First-principles data

crystal, space group, system, measured, functional, mean atomic volume [Å3/atom]
Pb2ScNbO6, "P4/mmm, No. 123", -, -, r2SCAN+rVV10, 13.3
AgInGa4S4Se4, "P-42m, No. 111", -, -, GGA-PBEsol, 23.4
ScAuGe, F-43m, -, ScAuGe (P63mc): volume 18.34 Å³/atom (diffraction), PET-OMat-S (machine-learned potential), 20.7
ordered Sr0.5Ca0.5Te, "P4/mmm, No. 123", -, -, PBEsol+D3, 33.2
ZrS, "P4/nmm, No. 129", -, volume 19.88 Å³/atom (diffraction), optB88-vdW, 18.2
Ca2La4CoNi3, "Cm, No. 8", "(001) biaxial strain, ε = +1%", -, HSE12s, 27.1
LiBaIrH6, "F-43m, No. 216", -, -, GGA-PBEsol, 12.1
Ga2Al2As3Sb, C2, -, -, LDA, 23.6
TiHfPtSe6, "P312, No. 149", -, -, optB88-vdW, 24.1
Mo3Cu2Al3, "P3m1, No. 156", -, -, GGA-PBEsol, 15.1
Hf3Zn2CdGa6, "C2/m, No. 12", -, -, GGA-PBEsol, 16.5
Cs2LiAlCl6, "Fm-3m, No. 225", 1 GPa, -, GGA-PBEsol, 23.9
ordered AlTe0.75Se0.25At, "P1, No. 1", 0.5 GPa, -, HSE06+D3, 36.3
paramontroseite VO2, -, "(001) biaxial strain, ε = -2%", unstrained VO2 (Pnma): volume 11.21 Å³/atom (diffraction), MACE-MPA-0 (machine-learned potential), 11.3
rock salt ZnO, "Fm-3m, No. 225", "(110) biaxial strain, ε = +1.5%", "unstrained ZnO (P63mc): volume 11.90 Å³/atom (293 K, diffraction)", r²SCAN, 10.0
GaTaO4, Pnc2, -, -, MACE-MPA-0 (machine-learned potential), 11.0
SrAl2Ge2O8, "P-3, No. 147", -, -, PBEsol+D3, 14.5
SbN2Se2, "C2/m, No. 12", -, -, rVV10, 26.0
ZrTi3N2S2, P3m1, -, -, SevenNet-0 (machine-learned potential), 12.7
InGa2BAs2P2, "Cm, No. 8", -, -, HSE, 20.4
ZnIn2O2Se2, C2, -, -, GGA-PBEsol, 21.1
Nb3Rh, "P4/mmm, No. 123", -, Nb3Rh (Pm-3n): volume 16.73 Å³/atom (diffraction), PET-OMAD-S (machine-learned potential), 16.5
TiMnNiAl, "F-43m, No. 216", -, -, OFR2, 12.3
CsMgCuSe2, "Cmme, No. 67", -, -, MACE-MPA-0 (machine-learned potential), 30.6
half-Heusler ZrCoBi, -, uniaxially strained by +1% along [110], -, PET-MAD-S 1.6 (machine-learned potential), 19.7
ordered Cd0.375Hg0.25Zn0.375S, "P3m1, No. 156", "(0001) biaxial strain, ε = -2%", -, HSE, 22.9
Cu2ZnTiS2Se2, "Fmm2, No. 42", -, -, GGA-PBEsol, 19.8
ordered Sc0.25Ga0.5Al0.25N, "Cmmm, No. 65", "(010) biaxial strain, ε = +2%", -, HSE, 9.8
Sc4Se3SCl4, "Fmm2, No. 42", -, -, r2SCAN+D3(BJ), 24.2
Mg2HgZnS4, P3m1, at 2 GPa, -, MACE-MPA-0 (machine-learned potential), 22.6
ordered ZnSi0.5Ge0.5P0.5As1.5, "P1, No. 1", -, -, HSE, 21.5
RuIr2Zn6Pd3, "Cmmm, No. 65", -, -, PET-MAD-S 1.6 (machine-learned potential), 13.7